Computed values

Calculations on tetragonal Ba₃O₂Se (I4/mmm, tetragonal) with revPBE yield a theoretical minimum direct band gap of 1.828 eV.

Calculations on orthorhombic GaAlAs₂ (Pmn2₁, orthorhombic) (cell parameters taken from GaAlP₂) with PBE yield a theoretical minimum direct band gap of 1.274 eV.

Calculations on tetragonal Al₃PAs₂ (I4̄m2, tetragonal) with r2SCAN0 yield a theoretical minimum direct band gap of 3.444 eV.

Calculations on tetragonal K₄HI₃ (P4/mmm, tetragonal) (cell parameters taken from K₄HBr₃) with PBE0@PBE yield a theoretical minimum direct band gap of 5.554 eV.

With PBE, we obtain for In2Al2AsSb3 (Pmm2) (+0.8% biaxial strain in the (100) plane) a theoretical minimum direct band gap of 0.226 eV.

Calculations on rhombohedral Ga₅AlN₆ (R3, rhombohedral) (under uniaxial strain of +1% in the [0001] direction) with r2SCAN+D3(BJ) yield a theoretical minimum direct band gap of 2.776 eV.

With PBE0@PBE, we obtain for Ge2CN4 (Aea2) a theoretical minimum direct band gap of 5.700 eV.

With PBE0@PBE, we obtain for monoclinic CdHgZn₂S₄ (Cm, monoclinic) (P = 1.5 GPa) a theoretical minimum direct band gap of 2.595 eV.

With HSE06@PBE, we obtain for rhombohedral zinc metasilicate (R32, rhombohedral) ((0001) biaxial strain, ε_∥ = +2%, ε_⊥ = 0) a theoretical minimum direct band gap of 5.323 eV.

Calculations on a sheet of Al2SeS with HSE06@PBE yield a theoretical minimum direct band gap of 3.470 eV.

Calculations on monoclinic GaB₅P₆ (Cm, monoclinic) with PBE+SOC yield a theoretical minimum direct band gap of 0.458 eV.

With PBEsol, we obtain for monoclinic Na₆SnWO₈ (P2, monoclinic) (+2.4% (001) biaxial strain) a theoretical minimum direct band gap of 2.488 eV.

Calculations on tetragonal SrSnZr₂O₆ (P4/mmm, tetragonal) (P = 4 GPa) with PBE0@PBE yield a theoretical minimum direct band gap of 4.917 eV.

Experimentally, unstrained Li2ZnSnS4 (Pc) has a band gap of 2.87 eV (powder, diffuse reflectance). Calculations on tetragonal Li₂ZnSnS₄ (I4̄2m, tetragonal) (under uniaxial strain of +0.75% in the [100] direction) with LDA yield a theoretical minimum direct band gap of 1.532 eV.

Calculations on tetragonal Pb₂HfSnO₆ (I4/m, tetragonal) (+1.6% (100) biaxial strain) with HSE06@PBE yield a theoretical minimum direct band gap of 3.466 eV.

Calculations on trigonal lanthanum oxyselenide (P3̄m1, trigonal) (-0.5% (101̄0) biaxial strain) with HSE06@PBE yield a theoretical minimum direct band gap of 3.987 eV.

Calculations on scheelite-type hafnium germanate (under uniaxial strain of +1.5% in the [110] direction) with PBE yield a theoretical minimum direct band gap of 3.985 eV.

Experimentally, Nb2O5 (orthorhombic, Pbam) has a band gap of 3.5 eV. Calculations on Nb2O5 (Pmmn) with LDA yield a theoretical minimum direct band gap of 2.541 eV.

Calculations on orthorhombic Ge₂BiTaO₆ (Amm2, orthorhombic) with HSE06@PBE yield a theoretical minimum direct band gap of 3.908 eV.

Experiment gives SrTiO3 (Pm-3m) a smallest direct gap of 3.75 eV (cubic perovskite). With GW (G₀W₀@PBE), we obtain for cubic SrTiO3 (Pm-3m) a theoretical minimum direct band gap of 3.764 eV.

In the lab, BaTiO3 (tetragonal, P4mm) shows a smallest direct gap of 3.05 eV (single crystal, 298 K, from k^2 extrapolation, optical absorption edge). With GW (G₀W₀@PBE), we obtain for orthorhombic perovskite barium titanate a theoretical minimum direct band gap of 4.036 eV.

Calculations on InGa3P4 (P3m1) with PBE0@PBE yield a theoretical minimum direct band gap of 2.097 eV.

Calculations on a free-standing 2D crystal of Bi₃Sb₃Se₂STe₆ (ΔL/L_0 = +4.5% along the in-plane direction orthogonal to a shortest lattice vector, other dimensions clamped) with PBE yield a theoretical minimum direct band gap of 0.890 eV.

With vdW-DF2, we obtain for cubic rubidium lead trichloride a theoretical minimum direct band gap of 2.197 eV.